* CoThBr6 (R-3): r2SCAN+U ρ_calc 5.07 g/cc, decomposition energy ΔEd (compound minus competing phases) 80 meV per atom
* Mn3Br2Cl5 (P-1, No. 2): r2SCAN+rVV10 magnetic moment 0.00 μ_B/atom
* BaZnGe2Se6 (P1, No. 1): r2SCAN+rVV10 ρ_calc 5.16 g/cc, decomposition energy ΔEd (compound minus competing phases) -1 meV per atom, atomization energy per atom 3.69 eV atom⁻¹
* WTcCl7 (C2/m, No. 12): r2SCAN+U+rVV10 magnetic moment 0.00 μ_B/atom
* Li3TaO4 (Pmn21): r2SCAN meta-GGA phonon frequency ω of the strongest Raman-active mode with ω > 50 cm⁻¹ 835 cm^-1, Raman scattering efficiency of the strongest peak above 50 cm⁻¹ 58.4 10⁻⁹ per cm and steradian, combined scattering efficiency of all Raman peaks above 50 cm⁻¹ (longitudinal optical phonons omitted) 168.9 10⁻⁹ per cm and steradian, strongest-peak-to-total Raman area ratio A_peak/A_total 35 %, frequency of the highest optical mode at q = 0 neglecting LO–TO splitting 843 cm^-1
* HfTaFe3Co (R3m, No. 160): r2SCAN meta-GGA V/N 13.8 Å³/atom
* SrMn2O4 (P21/m): r2SCAN+U+rVV10 formation enthalpy -2.41 eV atom⁻¹
* LiCu3Se3 (R-3m, No. 166): r2SCAN+rVV10 V/N 17.9 Å³/atom
* AlSI (Pca21): r2SCAN meta-GGA formation enthalpy -1.06 eV atom⁻¹
* BaSrMn2O6 (Fm-3m, No. 225): r2SCAN meta-GGA ρ_calc 6.25 g/cc, decomposition energy ΔEd (compound minus competing phases) 104 meV per atom, atomization energy per atom 5.25 eV atom⁻¹
* cubic TiSnO3 (Pm-3m, No. 221): r2SCAN+rVV10 ρ_calc 5.98 g/cc, decomposition energy ΔEd (compound minus competing phases) 194 meV per atom, atomization energy per atom 5.81 eV atom⁻¹
* Cs2Mn2VS4 (Ibam, No. 72): r2SCAN+rVV10 V/N 25.5 Å³/atom
* K2NaGaP2 (Ibam, No. 72): DFT (PBE) theoretical VBM–CBM gap 1.31 eV
* ordered Na0.25Li0.75N (Cmmm, No. 65): r2SCAN meta-GGA magnetic moment 0.00 μ_B/atom
* Rh3Te2 (Cmcm, No. 63): DFT (PBE) V/N 18.4 Å³/atom [observed: volume = 17.70 Å³/atom (diffraction)]
* YAuTe2 (C2/m): rev-vdW-DF2 ρ_calc 7.04 g/cc, decomposition energy ΔEd (compound minus competing phases) 166 meV per atom
* Mn2CrGa (Fm-3m): DFT (PBEsol) formation enthalpy -0.04 eV atom⁻¹
* Sr2CrTcO6 (C2/m, No. 12): r2SCAN+U largest site-resolved magnetic moment 2.27 Bohr magnetons, saturation magnetisation μ_0M_s 0.10 T, absolute spin polarisation at the Fermi level 100 %, energy of the lowest non-ferromagnetic order relative to the ferromagnetic state -210 meV per magnetic atom
* GeIrS (P21/c, No. 14): DFT (PBE) ρ_calc 9.70 g/cc, decomposition energy ΔEd (compound minus competing phases) -103 meV per atom, atomization energy per atom 5.17 eV atom⁻¹
* ZnCoW2O8 (P2, No. 3): r2SCAN+U formation enthalpy -2.02 eV atom⁻¹
* Zr3O5Te (Pmmn, No. 59): HSE06 hybrid DFT theoretical VBM–CBM gap 1.39 eV
* La(AsF6)F2 (C2/c, No. 15): r2SCAN meta-GGA ρ_calc 3.31 g/cc, atomization energy per atom 4.50 eV atom⁻¹
* LiZnAl4As5 (I-4, No. 82): r2SCAN meta-GGA ρ_calc 3.93 g/cc, decomposition energy ΔEd (compound minus competing phases) 31 meV per atom, atomization energy per atom 3.48 eV atom⁻¹
* Mn5As3 (P63/mcm, No. 193): r2SCAN meta-GGA formation enthalpy -0.28 eV atom⁻¹
* Ag2PdO2 (Immm, No. 71): HSE06 hybrid DFT theoretical smallest direct gap 2.23 eV, ρ_calc 8.42 g/cc
* NaMn2Cd2P3 (R3m, No. 160): r2SCAN+rVV10 magnetic moment 0.00 μ_B/atom
* Ba2AmZrO6 (P4/mmm, No. 123): r2SCAN meta-GGA largest site-resolved magnetic moment 4.48 Bohr magnetons, saturation magnetisation μ_0M_s 0.00 T
* Li4FeN2 (P-1, No. 2): r2SCAN meta-GGA ρ_calc 2.45 g/cc, decomposition energy ΔEd (compound minus competing phases) 63 meV per atom, atomization energy per atom 3.36 eV atom⁻¹
* AgI (R3m): HSE06 hybrid DFT theoretical smallest direct gap 2.33 eV [observed: AgI (wurtzite, P63mc): band gap = 2.8 eV (300 K)]
* Hg3S2I2 (R-3m, No. 166): r2SCAN meta-GGA formation enthalpy -0.28 eV atom⁻¹
* LiGeBO4 (I-4, No. 82): r2SCAN+rVV10 G-modulus 63 GPa, E-modulus 157 GPa
* Na2NiCoO4 (P2/m, No. 10): r2SCAN+U absolute spin polarisation at the Fermi level 100 %